Calculated properties

crystal	symmetry	system	measured	theory	result
Sc₂O	P4/nmm	-	-	HSE06	DOS within ~0.2 eV of EF 0.548 states/eV per atom
Ag₂Sc₃In	P4/mmm	-	-	LDA	DOS within ~0.2 eV of EF 0.881 states/eV per atom
GaAl3N2As2	P3m1	-	-	SCAN	DOS within ~0.2 eV of EF 0.098 states/eV per atom
ZnNiGe	Pmmm	-	-	r2SCAN	DOS within ~0.2 eV of EF 0.443 states/eV per atom; average Fermi velocity 6.985 10⁵ m/s
ScHf3O2S2	P3m1	-	-	LDA	DOS within ~0.2 eV of EF 0.588 states/eV per atom
CdZnPb2As4	I-4	-	-	r2SCAN	DOS within ~0.2 eV of EF 0.042 states/eV per atom
InWTiC	P6₃mc	-	-	LAK	DOS within ~0.2 eV of EF 0.401 states/eV per atom
RuW₂N	P6̄m2	-	-	MS-PBEl	DOS within ~0.2 eV of EF 0.486 states/eV per atom; average Fermi velocity 4.115 10⁵ m/s
HfPd2Sn	Fm-3m	on the lattice of LiPd2Sn	-	WC	DOS within ~0.2 eV of EF 0.375 states/eV per atom; average Fermi velocity 5.359 10⁵ m/s
Ti3ReNi2	P4/mmm	-3% uniaxial strain along [100]	-	r2SCAN	DOS within ~0.2 eV of EF 0.974 states/eV per atom; longitudinal stress in uniaxial tension (+) or compression (−) -6.525 GPa
MgYZn2Ga	I-4m2	-	-	r2SCAN	DOS within ~0.2 eV of EF 0.395 states/eV per atom
Sc₃Te₂Se	P3̄m1	-1.5% strain applied along the [0001] axis	-	SCAN	DOS within ~0.2 eV of EF 0.725 states/eV per atom
Ga₂V₂Y	I4/mmm	at a pressure of 5 GPa	-	HISS	DOS within ~0.2 eV of EF 0.684 states/eV per atom
AgPdNb₄	Cmmm	fixed Zr₄PdAg cell	-	PBEsol	DOS within ~0.2 eV of EF 1.859 states/eV per atom
D019 Fe3Sn	P63/mmc	-2.4% biaxial strain in the (0001) plane	unstrained Fe3Sn (D0_19, P63/mmc): ordered moment 2.27 μB (for Fe, 77 K)	HSE06	DOS within ~0.2 eV of EF 0.304 states/eV per atom; spin polarisation of the electronic states near the Fermi level -19.64 %; largest atomic spin magnetic moment 3.036 μ_B; strain energy 6.549 meV atom⁻¹; direction-averaged in-plane stress σip (positive for tension) -3.867 GPa
alpha-Ti	P6₃/mmc	-	plasma energy 2.52 eV (Drude fit by eye to infrared optical constants)	PBEsol	DOS within ~0.2 eV of EF 1.129 states/eV per atom; average Fermi velocity 2.692 10⁵ m/s; directionally averaged bare plasma frequency 3.954 eV; in-plane Drude plasma frequency 3.919 eV; intraband plasma frequency ωp (E ∥ c) 4.023 eV; direction-averaged ρλ 11.27 10⁻¹⁶ Ω m²